Computed values

PBE+U gives CsKCo2F8 (P4/nmm) a magnetic moment of 0.00 μB per atom.

PBE predicts that Cr2NBr (P3m1) (remark: doubtful) has a magnetic moment of 0.25 μB per atom.

PBE predicts that Cu2MnSnTe4 (I-42m) (P = 4 GPa) has a magnetic moment of 0.54 μB per atom.

r2SCAN gives CsCl-type CoSi a magnetic moment of 0.47 μB per atom.

PBE+U gives YBiMn2O6 (R3) a magnetic moment of 0.80 μB per atom.

RPBE gives Fe2Co3Ni3 (P-4m2) a magnetic moment of 1.52 μB per atom.

In the lab, MnFe4B2P (alloy, tetragonal Cr5B3 type, I4/mcm) shows a saturation moment per atom of 0.9387 μB (5 K, SQUID magnetometry). LDA gives MnFe4B2P (I4/mcm) a magnetic moment of 0.76 μB per atom.

PBE gives VTaO4 (I-4m2) a magnetic moment of 0.32 μB per atom.

r2SCAN predicts that CoO (R3m) has a magnetic moment of 0.00 μB per atom.

SCAN predicts that Hf2Ru3N5 (I4/mmm) has a magnetic moment of 0.00 μB per atom.

PBE predicts that CrBr2 (P42/mnm) (P = 3 GPa) has a magnetic moment of 1.33 μB per atom.

PBE gives SrCaFe2O6 (P4/mmm) ((100)-plane biaxial strain: +3%) a magnetic moment of 0.71 μB per atom.

PBE+U predicts that BaEu2Cu4Si16 (I4/mmm) has a magnetic moment of 0.61 μB per atom.

r2SCAN predicts that RbMnF4 (P21/c) has a magnetic moment of 0.67 μB per atom.

PBE gives alpha-MnS (Fm-3m) (remark: not the ground state) a magnetic moment of 2.23 μB per atom.

LDA (VWN) predicts that L12 MnZn3 (Pm-3m) (remark: not the ground state) has a magnetic moment of 0.63 μB per atom.

LAK gives CoCuAl (F-43m) a magnetic moment of 0.55 μB per atom.

PBEsol gives a sheet of CoC2N2S2 (+3% uniaxial strain in its plane, at right angles to a shortest lattice vector) a magnetic moment of 0.14 μB per atom.

RPBE predicts that Mo2Co3Pt3 (Pmmm) has a magnetic moment of 0.28 μB per atom.

PBE+U gives GdNi9Si2 (I41/amd) a magnetic moment of 0.58 μB per atom.

PBE gives MnNi2TiO6 (R3) a magnetic moment of 0.10 μB per atom.

PBE predicts that Mn3PtZn4 (Cmmm) (FM) has a magnetic moment of 1.15 μB per atom.

r2SCAN gives NiSeO3 (Pnma) a magnetic moment of 0.00 μB per atom.

rVV10 gives orthorhombic FeSe (Cmme) (-0.75% biaxial strain in the (001) plane) a magnetic moment of 0.00 μB per atom.

PBE predicts that CrVO4 (Cmmm) (relaxed from Cmmm) has a magnetic moment of 0.50 μB per atom.

LDA predicts that Fe2MnNiB4 (Pm) has a magnetic moment of 0.35 μB per atom.

LDA gives B2 AgGd (Pm-3m) a magnetic moment of 3.55 μB per atom.

PBEsol gives HfVO4 (Cmmm) (+0.8% uniaxial strain along [100]) a magnetic moment of 0.17 μB per atom.

r2SCAN gives Cd2CrMnO5 (Ima2) a magnetic moment of 0.78 μB per atom.

In experiments on Fe0.5Ni0.5 (alloy, Fm-3m) at ambient pressure, the saturation moment per atom is 1.65 μB (magnetisation). PBE predicts that NiFe (Pm-3m) (P = 7.5 GPa) has a magnetic moment of 1.72 μB per atom.

rev-vdW-DF2 predicts that Cr2PBr2I (Pmm2) has a magnetic moment of 1.00 μB per atom.

PBE gives PrMn3C2 (P6/mmm) (constrained to the PrRu3C2 lattice) a magnetic moment of 0.89 μB per atom.